| compound | symmetry | expt. | method | remark | Debye temperature ΘD from the average sound velocity [K] |
|---|---|---|---|---|---|
| BaCaBO3F | P-6 | - | DFT-PBEsol | - | 375.2 |
| Ta2VGe6 | C222 | - | DFT-PBEsol | - | 443.6 |
| BeCdGe2As4 | I-4 | - | DFT-PBEsol | - | 316.5 |
| Sr3AsIBr2 | P4/mmm | - | hybrid DFT (HSE06) | - | 213.7 |
| PtPdSn | C2/m | - | DFT-PBEsol | - | 219.8 |
| MoPt2Cu | P4/mmm | - | HSE12s | - | 367.6 |
| TiSi3C4 | P3m1 | - | DFT-PBEsol | - | 766.9 |
| K5AgO2Te | P4/mmm | - | DFT-PBEsol | - | 211.5 |
| Hf2CN4 | P-3m1 | - | DFT-PBEsol | - | 293.6 |
| CrB4 | Pnnm | - | PET-OMAD-S (machine-learned potential) | - | 1267 |
| MgAuPd2 | P4/mmm | - | DFT-PBEsol | - | 287.6 |
| NbAg2Au | I4/mmm | - | DFT (r2SCAN) | - | 242.9 |
| TlMgBiBr6 | P312 | - | DFT (LDA) | - | 118.0 |
| LaHfN2 | R-3m | - | DFT-PBEsol | - | 481.4 |
| baddeleyite-type TaNO | - | - | DFT-PBEsol | - | 535.8 |
| C54 RuAl2 | - | Debye temperature = 520 K (orthorhombic TiSi2 type, ceramic, from elastic constants, ultrasonic pulse echo) | DFT-PBEsol | - | 578.3 |
| NbTiVSi6 | Fmm2 | - | DFT-PBEsol | - | 658.0 |
| WAlS3O | P-1 | - | PET-OMAD-S (machine-learned potential) | - | 384.1 |
| HfGe3Zr4N2 | Fmmm | - | DFT-PBEsol | - | 323.3 |
| HfAlC2 | P4/mmm | - | DFT (LDA) | - | 552.6 |
| CaLaCoGa | F-43m | - | DFT-PBEsol | not the ground state | 215.7 |
| CsLaTe2 | R-3m | - | optB88-vdW | - | 165.5 |
| RbKPdCl4 | Pmmm | - | AM05 | - | 176.9 |
| AcAgOSe | P4/nmm | - | DFT-PBEsol | - | 247.0 |
| CsRb2ReO4 | I-4 | - | hybrid DFT (HSE06) | - | 175.1 |
| SrZrO2S | P4mm | - | DFT-PBEsol | - | 380.9 |
| Sr2YScNi4Zn2 | C222 | - | DFT-PBEsol | - | 265.2 |
| La2Cu2In | Immm | - | DFT (r2SCAN) | - | 182.8 |
| Mg2BeCdS4 | R3m | - | DFT-PBEsol | - | 311.5 |
| Cu2Ag3 | C2/m | - | DFT-PBEsol | - | 226.9 |
| Ti2N2S | I4/mmm | - | hybrid DFT (HSE06) | - | 487.6 |
| ordered In0.8Al0.2As | Imm2 | - | DFT-PBEsol | - | 257.6 |